formula	space group	theory	mean atomic volume [A^3/atom]	observed
potassium hexachlorohafnate	P321	r2SCAN meta-GGA	33.7	-
K<sub>4</sub>H<sub>2</sub>O	R-3m	HSE06 hybrid DFT	24.7	-
Tb2NiMnO6	P21/c	r2SCAN+U	10.9	-
PrGa	Cmcm	r2SCAN meta-GGA	27.0	volume = 26.45 Å³/atom (diffraction)
RaZrS<sub>3</sub>	Cmc2<sub>1</sub>	r2SCAN+rVV10	26.1	-
vanadium(III) oxide	P-1	r2SCAN+U	10.4	V2O3 (R-3c): volume = 9.88 Å³/atom (diffraction)
cristobalite-type boron arsenate	-	r2SCAN+rVV10	11.2	volume = 11.26 Å³/atom (diffraction)
LaPt2Al3	C2/m	r2SCAN meta-GGA	18.9	-
Pt<sub>4</sub>Sn<sub>6</sub>As<sub>3</sub>Te<sub>3</sub>	R3	r2SCAN meta-GGA	25.0	-
FeBrCl<sub>2</sub>	Pnnm	r2SCAN+U+rVV10	22.9	-
ZrOTe	Cmcm	r2SCAN+rVV10	20.9	-
Ta<sub>5</sub>WTe<sub>2</sub>	P4mm	r2SCAN+rVV10	20.3	-
CsNiO<sub>2</sub>	I-42d	r2SCAN meta-GGA	17.5	-
RbMnCl<sub>4</sub>	P2<sub>1</sub>/c	r2SCAN+U+rVV10	27.5	-
Fe<sub>2</sub>ReO<sub>6</sub>	P4<sub>2</sub>/mnm	r2SCAN meta-GGA	10.5	-
KNa<sub>2</sub>BO<sub>3</sub>	Pmmn	r2SCAN meta-GGA	13.2	volume = 13.45 Å³/atom (diffraction)